Simulation summary

BaLa5Ga3 (P21/c) by r2SCAN meta-GGA => volumetric mass density 5.89 g/cm3, energy relative to the most stable decomposition products 37 meV/atom, cohesive energy of the solid 3.81 eV per atom, total DOS at the Fermi energy 0.48 per eV per atom
WMn2B4 (Imm2) by r2SCAN meta-GGA => maximum local moment m_max 2.84 μB, Js 0.99 T, absolute spin polarisation at the Fermi level 15 %, energy advantage of parallel spin alignment over the best alternative arrangement 21 meV per magnetic atom
CrGa2 (P4/mmm) by r2SCAN meta-GGA => magnetization M 0.0 μ_B/atom
AlTiS3 (R3m) by r²SCAN+rVV10 (remark: the magnetic order is undecided) => maximum local moment m_max 0.75 μB, Js 0.04 T, absolute spin polarisation at the Fermi level 28 %
Ag3VO4 (P21212) by r2SCAN meta-GGA => magnetization M 0.0 μ_B/atom
Co12Rh3Pt (R3m) by r2SCAN meta-GGA => magnetization M 1.6 μ_B/atom
Ti4RuGe (P-3m1) by r2SCAN meta-GGA (remark: the magnetic order is undecided) => magnetization M 0.1 μ_B/atom
CaF2-type cobalt disilicide by DFT (PBEsol) => cell volume per atom 12 A^3/atom; vs experiment: volume 12.87 Å³/atom (diffraction)
Hf3Te5 (C2/m) by r²SCAN+rVV10 => formation energy per atom -0.9 eV per atom
Sr2NiN2 (I4/mmm) by r2SCAN meta-GGA => modulus of rigidity 41 GPa, Young's modulus (Y) 104 GPa
Mn2Pd (I4/mmm) by r2SCAN meta-GGA => volumetric mass density 8.05 g/cm3, energy relative to the most stable decomposition products 21 meV/atom, cohesive energy of the solid 3.86 eV per atom, total DOS at the Fermi energy 0.67 per eV per atom
WOsIr (I41/amd) by DFT (PBEsol) => cell volume per atom 14 A^3/atom